First-principles data

1. Mg2Ge5ZnO8 [P4mm], at 0.5 GPa: r²SCAN+rVV10 volume per atom 13 Å3/atom
2. Pb2NaCuS2F2 [P-4m2]: HSE06 (remark: doubtful: it includes the strain energy of another functional's geometry) formation energy from the elements -1.2 eV per atom
3. Sn2ZnO3 [P21/m]: B3PW91 computed band-gap energy 1.7 eV
4. K2SrCd2Te4 [C2/m], -2.4% biaxial strain in the (010) plane: sX-LDA computed E_g^dir 1.525 eV
5. RuAl2 [I4/mmm], +0.75% biaxial strain in the (100) plane: PET-OMat-S (machine-learned potential) strain-induced change in total energy 1.389 meV/atom, average in-plane stress (σ_xx + σ_yy)/2 (tensile > 0) 2.081 GPa
6. AlB2-type TaB2 [P6/mmm]: TM volume per atom 9 Å3/atom [experiment: volume = 8.98 Å³/atom (diffraction)]
7. NaInGeS4 [I-4]: HSE06 volume per atom 27 Å3/atom
8. KAsSeTe [R3m]: PET-MAD-S 1.6 (machine-learned potential) formation energy from the elements -0.6 eV per atom
9. Hg5Mg2Te7 [R-3m]: PBEsol volume per atom 27 Å3/atom
10. VMo3 [Fm-3m], at 7.5 GPa: HSE06 DOS within ~0.2 eV of E_F 0.398 states/eV per atom, avg. Fermi velocity v_F 7.921 10⁵ m/s
11. TiRuAl2 [F-43m], +0.75% biaxial strain in the (111) plane: GW (G₀W₀@HSE06) computed band-gap energy 0.5 eV
12. Ag3CuRu2 [Amm2]: PBEsol volume per atom 15 Å3/atom
13. C10H7N3 [P-1], +2.4% biaxial strain in the (010) plane: HSE06+D3(BJ) computed band-gap energy 3.2 eV
14. PdRu5Ge3 [Amm2], on the lattice of PdPt5Ge3: LDA DOS within ~0.2 eV of E_F 1.287 states/eV per atom, largest single-site spin moment (m_max) 0.002 μ_B
15. V2Sn3S6Se4 [P3m1]: TM spin polarization near the Fermi level 72.49 %, largest single-site spin moment (m_max) 1.255 μ_B
16. KSc2NbO6 [R3]: r2SCAN absorption edge at α = 10 μm⁻¹ 4.221 eV, 589 nm reflectivity 13.74 %, refractive index n (λ = 589 nm) 2.178, extinction coefficient at 589 nm 0.000, refractive index n (λ = 193 nm) 2.280, extinction coefficient at 193 nm 1.234
17. Sr2Te3 [P-1]: r2SCAN electron effective mass 0.22 m0
18. MnFe8Co3Pd4 [P4mm]: r2SCAN computed band-gap energy 0.0 eV
19. WTi2S6 [P-6m2]: r²SCAN+D3(BJ) DOS within ~0.2 eV of E_F 0.284 states/eV per atom
20. ordered Cd0.75Hg0.25S [Pm-3m]: SevenNet-0 (machine-learned potential) volume per atom 21 Å3/atom
21. orthorhombic Cu3Ge: SCAN computed band-gap energy 0.0 eV
22. HfW2Si2C5 [R3m]: r2SCAN volume per atom 12 Å3/atom
23. Al4CO4 [Cmc21], +2% biaxial strain in the (001) plane, other dimensions held: PET-OMat-S (machine-learned potential) strain-induced change in total energy 9.282 meV/atom, average in-plane stress (σ_xx + σ_yy)/2 (tensile > 0) 5.628 GPa
24. AgAlS2 [Pna21]: HSE06 computed band-gap energy 3.3 eV [experiment: AgAlS2 (chalcopyrite, I-42d): band gap = 3.13 eV]